r2SCAN gives Zr₇Au (space group P4/mmm) a V/N of 21.9 Å3/atom.
PBEsol predicts that B5N3PAs (space group Imm2) (+3% biaxial strain in the (100) plane) has a V/N of 8.7 Å3/atom.
HSE12 gives Sr₂CrNbO₆ (space group C2/m) (at 6 GPa) (remark: not the ground state) a V/N of 11.7 Å3/atom.
MACE-MPA-0 (machine-learned potential) predicts that Ba₂MgO₃ (space group P3̄m1) has a V/N of 17.5 Å3/atom.
HSE06 predicts that Cd4STe3 (space group Pmn21) has a V/N of 32.6 Å3/atom.
r2SCAN predicts that Nb₆AlBi (space group Pm3̄) has a V/N of 18.4 Å3/atom.
MACE-MPA-0 (machine-learned potential) predicts that Cd2HgSe3 (space group Cc) (+0.75% biaxial strain in the (001) plane) has a V/N of 30.8 Å3/atom.
PBEsol gives ordered Ga₀.₂₅In₀.₇₅N (space group Pmn2₁) a V/N of 14.3 Å3/atom.
HSE06 predicts that ordered Hf₀.₅Ti₀.₅O₂ (space group I4₁md) (+3.6% uniaxial strain along [001]) has a V/N of 11.6 Å3/atom.
HSE06 predicts that YNi₃Zn₂ (space group P6/mmm) has a V/N of 14.7 Å3/atom.
r2SCAN predicts that NiAs-type IrSn (+0.5% biaxial strain in the (11-20) plane) has a V/N of 19.5 Å3/atom. As measured, unstrained IrSn (P63/mmc) has a volume of 19.05 Å³/atom (diffraction).
vdW-DF3-opt1 gives Si (space group Ia-3) (+1.2% uniaxial strain along [111]) a V/N of 18.5 Å3/atom. Experimentally, unstrained Si (Ia-3) has a volume of 18.26 Å³/atom (diffraction).
r2SCANh predicts that CsZnAs (space group P6₃/mmc) has a V/N of 30.7 Å3/atom.
HSE06 predicts that K₂ZrH₆ (space group P6̄2m) has a V/N of 12.9 Å3/atom.
PBEsol gives Au₂As (space group Fm3̄m) a V/N of 19.7 Å3/atom.
PBEsol gives La₃Y₃MgIn₂Al₃ (space group Imm2) a V/N of 26.1 Å3/atom.